Calculated properties

1. Cr2O3 in R-3: PBE+U cell volume per atom 10 Å³ per atom [experimental value: Cr2O3 (R-3c): volume = 9.64 Å³/atom (diffraction)]
2. AuRbO₃ in #221, NM calculation: r2SCAN K0 119 GPa
3. Eu₃Br₅Cl in #44: r²SCAN+rVV10 calculated direct gap Eg^dir 1.27 eV
4. LiSbO₃ in #161: PBE total magnetic moment per atom 0.0 μB/atom